DFT results

antifluorite Li2S [Fm-3m], (111) surface, 16.5 Å film / HSE03 / calculated energy gap 4.2 eV
Ba2GeSi [Amm2], (010) surface, 7.5 Å film / GGA-PBEsol / calculated energy gap 0.0 eV
tetragonal LiAlO<sub>2</sub> [P4<sub>1</sub>2<sub>1</sub>2, tetragonal], (001) slab, 11.0 Å thick film / GGA-PBEsol / calculated energy gap 3.8 eV
tetragonal BaFe<sub>2</sub>As<sub>2</sub> [I4/mmm, tetragonal], (101) slab, 7.6 Å thick film / r²SCAN+rVV10 (remark: doubtful) / calculated energy gap 0.0 eV [expt.: bulk BaFe2As2 (phase not stated): band gap = 0 eV (a metal, no gap)]
β-Ga<sub>2</sub>O<sub>3</sub> [C2/m, monoclinic], (100) slab, 11.9 Å thick film / HSE06@PBE / calculated energy gap 4.0 eV [expt.: bulk Ga2O3 (β, C2/m): optical gap = 4.7 eV (single crystal, (100) face, UV transmission)]
orthorhombic ordered Hf<sub>0.5</sub>Zr<sub>0.5</sub>O<sub>2</sub> [Pmmn, orthorhombic], (100) slab, 3.6 Å thick film / HSE06@PBE / calculated energy gap 5.5 eV
InTe [P63/mmc], sheet, 3 layers / GGA-PBEsol / calculated energy gap 0.6 eV [expt.: InTe (P63/mmc): band gap = 1.8 eV (film, 2 layers, scanning tunnelling spectroscopy)]
In2Ga3As5 [Cm], (010) surface, 4.1 Å film / HSE06 / calculated energy gap 2.3 eV [expt.: Ga0.6In0.4As (alloy, F-43m): band gap = 0.9 eV (polycrystal, direct, n-type, extrapolated to 0 K, optical absorption)]
cubic TiSi [Fm-3m, cubic] / GGA-PBE / calculated energy gap 0.0 eV [expt.: TiSi (Pnma): band gap = 0 eV (metallic, no gap)]
Ni2Ag3, (100) film, about 8 Å thick, with Au for the outermost Ag / GGA-PBE / calculated energy gap 0.0 eV
trigonal ordered In<sub>0.25</sub>Al<sub>0.75</sub>N [P3m1, trigonal] / LDA / calculated energy gap 1.5 eV
orthorhombic WGeSi [Cmcm, orthorhombic], (001) slab, 9.3 Å thick film / r²SCAN / calculated energy gap 0.0 eV
cubic MgDy [Pm-3m, cubic], (110) slab, 5.3 Å thick film / GGA-PBEsol / calculated energy gap 0.0 eV
rhombohedral YInSSe<sub>2</sub> [R3m, rhombohedral], atomically thin sheet, layer count 2 / HSE06@PBE / calculated energy gap 1.6 eV
monoclinic ordered In<sub>0.5</sub>Ga<sub>0.5</sub>P [Cm, monoclinic] / GGA-PBE / calculated energy gap 0.6 eV [expt.: In0.5Ga0.5P (alloy, F-43m): band gap = 1.9 eV (298 K, direct, disordered, lattice-matched to GaAs, spectroscopic ellipsometry)]
rhombohedral Sb<sub>2</sub>SeTe<sub>2</sub> [R3m, rhombohedral], atomically thin sheet, layer count 2 / LDA / calculated energy gap 0.3 eV [expt.: bulk Sb2SeTe2 (alloy, R-3m): band gap = 0.24 eV (300 K, infrared transmission)]
rhombohedral ordered Hg<sub>0.5</sub>Zn<sub>0.5</sub>Te [R3m, rhombohedral], (11-20) slab, 4.4 Å thick film / LDA / calculated energy gap 1.8 eV
Bi2S3 [R-3m], sheet, 2 layers / HSE06@PBE / calculated energy gap 1.4 eV [expt.: bulk Bi2S3 (Pnma): band gap = 1.3 eV (direct)]
CuPt-ordered GaP<sub>0.5</sub>As<sub>0.5</sub> [R3m, rhombohedral] / HSE06@PBE / calculated energy gap 1.8 eV [expt.: GaP0.5As0.5 (alloy, F-43m): band gap = 2.0 eV (300 K)]
TiMoSi4 [F222], (110) surface, 6.1 Å film / rVV10 / calculated energy gap 0.0 eV
HgZnSeTe [P3m1], (11-20) surface, 10.8 Å film / SCAN / calculated energy gap 1.0 eV
hexagonal BP [P6<sub>3</sub>/mmc, hexagonal], atomically thin sheet, layer count 2 / rev-vdW-DF2 (remark: doubtful: the k-points may have missed a band edge, or a crossing of bands) / calculated energy gap 0.5 eV [expt.: bulk BP (phase not stated): band gap = 2.1 eV (approximate value)]
orthorhombic TiNbO<sub>4</sub> [Cmmm, orthorhombic], (010) slab, 13.5 Å thick film / RPBE / calculated energy gap 0.0 eV
rhombohedral CdHgSTe [R3m, rhombohedral], (11-20) slab, 4.4 Å thick film / GGA-PBEsol / calculated energy gap 1.6 eV